First-principles data

## cubic PbHfO3 (Pm-3m), started as Pmmm
DFT-HSE06 results
computed E_gap: 3.54 eV
measured: PbHfO3 (perovskite, Pbam): band gap 3.4 eV (optical measurement)

## cubic strontium titanate (Pm-3m), on the lattice of BaTiO3
DFT-PBEsol results
computed Eg^dir: 2.083 eV
measured: unstrained SrTiO3 (perovskite, Pm-3m): smallest direct gap 3.75 eV (ellipsometry)

## K2Te (Fm-3m)
DFT-PBE results
cell volume per atom: 46.8 A^3/atom
measured: volume 45.15 Å³/atom (diffraction)

## IrO4Ru (Cmmm)
DFT-PBEsol results
enthalpy of formation: -1.04 eV per atom

## LiNaNb2O6 (R3), at 6 GPa
DFT-PBE results
(V − V0)/V0: -5.330 %

## FH3Na4 (P4/mmm), +2.25% shear strain between [110] and [001]
DFT (LDA) results
computed E_gap: 3.60 eV

## lanthanum copper oxyselenide (P4/nmm), -1% biaxial strain in the (001) plane
WC results
computed Eg^dir: 1.435 eV
measured: unstrained LaCuOSe (ZrCuSiAs type, P4/nmm): band gap 2.8 eV

## TiWVC2 (R3m)
DFT-PBEsol results
computed E_gap: 0.00 eV

## Fe2Ru3Ni3 (Pmmm)
DFT-PBEsol results
electronic DOS in a window of about ±0.2 eV centered on the Fermi energy: 1.094 states/eV per atom
DOS spin polarization near EF: 2.30 %
maximum local spin moment: 2.360 Bohr magnetons

## Li2NbBiO6 (R3), -1% biaxial strain in the (0001) plane
PET-MAD-S 1.6+D3(BJ) (machine-learned potential) results
strain-induced change in total energy: 2.002 meV per atom
mean in-plane stress σ∥ (positive = tensile): -2.786 GPa

## Bi2Na2O3S (Imm2), at 4 GPa
DFT-PBE results
remark: doubtful
min. Bi–1NN distance: 2.240 Å

## HfO6Sr2Zr (I4/m)
MACE-MPA-0 (machine-learned potential) results
cell volume per atom: 14.2 A^3/atom

## Ba2LaNbO6 (C2/m), -0.75% biaxial strain in the (010) plane
DFT-PBEsol results
remark: doubtful
mh* (harmonic average over directions): 1.383 m₀

## CGe2O6 (C222)
DFT-PBEsol results
minimum optical phonon frequency ω_min at the Γ point (imaginary modes negative): -175.2 cm-1

## Ag2AuIrLu4 (R-3m), -1.2% uniaxial strain along [0001]
r2SCAN+rVV10 results
computed E_gap: 0.00 eV

## GaMg2Tl (F-43m)
DFT-PBE results
electronic DOS in a window of about ±0.2 eV centered on the Fermi energy: 0.396 states/eV per atom

## BiCeMgSb (P4/nmm)
PET-OMat-S (machine-learned potential) results
Hill shear modulus: 26.94 GPa
Young's modulus E in the Hill approximation: 68.04 GPa
c11: 80.64 GPa
c12: 40.45 GPa
c13: 30.46 GPa
c33: 69.14 GPa

## B2 NiAl (Pm-3m)
DFT-PBEsol results
cell volume per atom: 11.7 A^3/atom
measured: volume 11.96 Å³/atom (diffraction)

## AgCaGaSb2 (P3m1), -2% biaxial strain in the (0001) plane
DFT-PBEsol results
electronic DOS in a window of about ±0.2 eV centered on the Fermi energy: 0.285 states/eV per atom
strain-induced change in total energy: 5.751 meV per atom
mean in-plane stress σ∥ (positive = tensile): -1.720 GPa

## platinum diselenide (P6_3/mmc)
r2SCAN+rVV10 results
remark: doubtful: it includes the strain energy of another functional's geometry
enthalpy of formation: 0.01 eV per atom

## tungsten disulfide (P6_3/mmc), +3.6% biaxial strain in the (0001) plane, other dimensions held
PBE+D3(BJ) results
remark: without LO-TO splitting
highest-frequency Γ mode without LO–TO splitting: 418 cm-1
measured: unstrained WS2 (P63/mmc): highest zone-centre phonon 438.3 cm⁻¹ (powder, 300 K, infrared reflectance)

## chromium(III) fluoride (R-3c), +1.2% biaxial strain in the (0001) plane
SevenNet-l3i5 (machine-learned potential) results
cell volume per atom: 12.9 A^3/atom

## CuNaNiO2 (Pnma)
PBE+U results
total magnetic moment per atom: 0.40 μ_B/atom

## CdMnTe2 (P4/mmm)
WC results
remark: not the ground state
electronic DOS in a window of about ±0.2 eV centered on the Fermi energy: 0.312 states/eV per atom
mean carrier speed at the Fermi energy: 5.755 10⁵ m/s
DOS spin polarization near EF: 42.70 %
maximum local spin moment: 4.320 Bohr magnetons

## CuO4Sn3 (P4mm)
PBEsol+D3(BJ) results
electronic DOS in a window of about ±0.2 eV centered on the Fermi energy: 0.212 states/eV per atom

## Co3SSeSn2 (R3m)
DFT-PBE results
enthalpy of formation: -0.28 eV per atom

## GeSi5 (Imm2)
DFT-PBEsol results
cell volume per atom: 20.4 A^3/atom

## Cd8S4SeTe3 (P3m1)
HSE06@PBE results
computed Eg^dir: 0.852 eV

## CdS2Zn (P3m1)
r2SCAN+rVV10 results
cell volume per atom: 22.1 A^3/atom

## Al4As3Sb (P-43m)
DFT-PBE results
remark: without LO-TO splitting
highest-frequency Γ mode without LO–TO splitting: 376 cm-1

## Hf3N5Zr2 (C2/m), +4.5% biaxial strain in the (001) plane
SCAN results
electronic DOS in a window of about ±0.2 eV centered on the Fermi energy: 0.321 states/eV per atom

## magnesium metastannate (R32)
PBE+D3 results
electron effective mass m*: 0.25 m₀